| formula | symmetry | measured | theory | remark | formation energy [eV per atom] |
|---|---|---|---|---|---|
| MgGeN2 | #156 | - | AM05 | - | -0.47 |
| nickel iodide NiI | #225 | - | GGA-PBE | - | 0.22 |
| purple plague (Al2Au) | - | formation enthalpy = -30.2 kcal/mol (298 K) | r2SCAN meta-GGA | - | -0.49 |
| Ta-Ru-Rh-Al compound TaRuRhAl | #99 | - | r2SCAN meta-GGA | - | -0.73 |
| Ti-Li-Al compound TiLi2Al | #225 | - | MACE-MPA-0 (machine-learned potential) | - | 0.09 |
| hafnium tungsten silicide HfWSi | #156 | - | GGA-PBEsol | - | 0.02 |
| Hf2CN | #166 | - | r2SCAN meta-GGA | doubtful: it includes the strain energy of another functional's geometry | -1.58 |
| ordered AlSb0.75As0.25 | #160 | - | GGA-PBEsol | - | -0.16 |
| BaSrCd4As4 | C2/m | - | DFT-LDA | doubtful: it includes the strain energy of another functional's geometry | -0.66 |
| CsCl-type InRh | - | - | GGA-PBE | - | -0.41 |
| LaCuAs2 | P4/nmm | - | GGA-PBEsol | - | -0.89 |
| Al2Nb4CN | #164 | - | GGA-PBEsol | - | -0.70 |
| ordered Hf0.5Zr0.5VN2 | #123 | - | rVV10 | doubtful: it includes the strain energy of another functional's geometry | -1.31 |
| MoTi2CN2 | #107 | - | PET-OMat-S (machine-learned potential) | - | -1.02 |
| calcium iridium silicide CaIrSi3 | #107 | - | PET-OMAD-S (machine-learned potential) | - | -0.68 |
| CsO3Br | #160 | formation enthalpy = -376 kJ/mol (298.15 K, National Bureau of Standards evaluation of thermochemical measurements) | PBE+D3(BJ) | doubtful: it includes the strain energy of another functional's geometry | -0.75 |
| ordered Zr0.25Ti0.75N | #123 | - | PET-MAD-S 1.6 (machine-learned potential) | - | -1.94 |
| Co-Pt-Ni-Al compound CoPtNiAl3 | #99 | - | SevenNet-l3i5 (machine-learned potential) | - | -0.76 |
| WCo2Al | P4/mmm | - | SevenNet-0 (machine-learned potential) | - | -0.21 |
| NbTaCN | #25 | - | TPSS | doubtful: it includes the strain energy of another functional's geometry | -0.78 |
| WMoGe | P3m1 | - | DFT-LDA | - | 0.26 |
| lanthanum yttrium ruthenium boride LaYRu6B4 | #191 | - | r²SCAN+rVV10 | doubtful: it includes the strain energy of another functional's geometry | -0.46 |
| ordered Zr0.25Ti0.25Hf0.5N | #119 | - | PET-MAD-S 1.6 (machine-learned potential) | - | -1.93 |
| MgCa2C3N6 | #12 | - | PET-OMAD-S (machine-learned potential) | - | -0.86 |